Simulation summary

Task: estimate the r2SCAN result for Al2WN4 (I-42d, tetragonal).
Answer: volume per atom 12 Å3/atom

Task: estimate the r2SCAN result for FeNiSi4 (P4/mmm).
Answer: volume per atom 13 Å3/atom

Q: What does r2SCAN give for MgMn2SbN (P4/mmm, tetragonal)?
A: The volume per atom is 16 Å3/atom.

Q: What does r2SCAN give for SrScO (Cmcm, orthorhombic)?
A: The volume per atom is 26 Å3/atom.

Q: What does r2SCAN give for Na2MgMn2P2F2 (I4/mmm, tetragonal)?
A: The volume per atom is 15 Å3/atom.

Q: What does r²SCAN+rVV10 give for BiTa2S7 (C2/m)?
A: The volume per atom is 20 Å3/atom.

Q: What does r2SCAN give for MnPdGe (Pnma, orthorhombic)?
A: The volume per atom is 15 Å3/atom.
Experimentally, MnPdGe (P-62m) has a volume of 15.17 Å³/atom (diffraction).

Task: estimate the r2SCAN result for Al2RhSe5 (C2/m, monoclinic).
Answer: volume per atom 22 Å3/atom

Q: What does r2SCAN give for Si2BAs (P-42c, tetragonal)?
A: The volume per atom is 16 Å3/atom.

Q: What does r²SCAN+rVV10 give for Bi2SnTe5 (C2/m, monoclinic)?
A: The volume per atom is 34 Å3/atom.

Task: estimate the r2SCAN result for Zn2InN (Pmc2_1, orthorhombic).
Answer: volume per atom 15 Å3/atom

Task: estimate the r2SCAN result for MgHfF6 (Fm-3m, cubic).
Answer: volume per atom 16 Å3/atom

Task: estimate the r2SCAN result for TiMn2N (I4/mmm, tetragonal).
Answer: volume per atom 12 Å3/atom

Q: What does r2SCAN give for ZrSnGe (Cmcm, orthorhombic)?
A: The volume per atom is 21 Å3/atom.

Q: What does r2SCAN give for KCuCl2F (P-1, triclinic)?
A: The volume per atom is 22 Å3/atom.

Task: estimate the r²SCAN+rVV10 result for CuInXeBr4 (R3c, rhombohedral).
Answer: volume per atom 35 Å3/atom